When SrGa2Si2 in P-3m1 is calculated with PET-OMat-S (machine-learned potential) (remark: doubtful: the cell is unstable against strain in DFT), the shear modulus (VRH average) is 13.80 GPa, the isotropic Young's modulus in the Voigt–Reuss–Hill (VRH) scheme is 37.80 GPa, the elastic stiffness constant C11 is 83.14 GPa, the elastic stiffness constant C12 is 23.40 GPa, the elastic stiffness constant C13 is 38.96 GPa and the elastic stiffness constant C33 is 67.81 GPa. We ran LDA on VAg4 in C2/m and found that its total magnetic moment per atom is 0.00 μB per atom. When RuO2 (ruthenium(IV) oxide) in #136 (shear strain of +5.4% between the [110] and [001] directions) is calculated with PBEsol, the resistivity ρ at 300 K is 40.2 μΩ-cm. Measurements on unstrained RuO2 (rutile, P42/mnm) find a resistivity of 35 μΩ cm (single crystal, 295 K). We ran r2SCAN on NiIr3Si2 in #115 and found that its V/N is 14.2 A^3/atom. When TlLi2PO4 in #121 (ε_[100] = -1%, uniaxial) is calculated with PET-MAD-S 1.6 (machine-learned potential), the strain energy is 0.112 meV/atom and the applied uniaxial stress (σ > 0 for tension) is -0.333 GPa. We ran RPA@r2SCAN on delafossite copper gallium oxide and found that its formation energy from the elements is -1.58 eV per atom. When ScLuLa6O2 in #225 is calculated with MACE-MPA-0 (machine-learned potential), the shear modulus (VRH average) is 29.64 GPa, the isotropic Young's modulus in the Voigt–Reuss–Hill (VRH) scheme is 75.18 GPa, the elastic stiffness constant C11 is 79.26 GPa, the elastic stiffness constant C12 is 41.43 GPa, the elastic stiffness constant C44 is 40.07 GPa and the Voigt-Reuss-Hill Poisson ratio ν_VRH is 0.268. When Ga2MoVHf2 in #115 is calculated with r2SCAN, the softest optical mode frequency at q = 0 (negative if unstable) is 95.18 cm^-1. When Al2CO (aluminum monoxycarbide) in #166 (under biaxial strain of +0.75% in the (10-10) plane) is calculated with PBE0, the theoretical Eg^dir is 2.366 eV. When Zn3CaSeTe3 in #160 (+1.6% biaxial strain parallel to (0001), zero out-of-plane strain) is calculated with HSEsol, the theoretical Eg^dir is 1.982 eV. We ran PBE0 on wurtzite InN in P63mc (-4.5% biaxial strain in the (10-10) plane) and found that its theoretical Eg^dir is 1.302 eV. In experiments on unstrained InN (wurtzite, P63mc), the band gap is 0.67 eV (300 K). When ScGd3O in #221 is calculated with HSE06 (remark: not the ground state), the V/N is 24.7 A^3/atom. We ran optB88-vdW on CdZnHg4Se4Te2 in Cm (at 4 GPa) and found that its theoretical bandgap energy is 0.00 eV. We ran r2SCAN on TiCd2Se2S2 in #42 and found that its lattice parameter along the a axis is 8.304 Å, its cell parameter along the b axis is 8.539 Å, its unit cell dimension c is 10.85 Å, its mass per unit volume is 4.270 g/cc and its ⟨dNN⟩ is 2.386 Å. When AlGaInBAs4 in #82 is calculated with PET-MAD-S 1.6 (machine-learned potential), the formation energy from the elements is -0.26 eV per atom. We ran PBEsol on Zn2HgSeTe2 in #44 and found that its conduction-band effective mass is 0.03 m_e.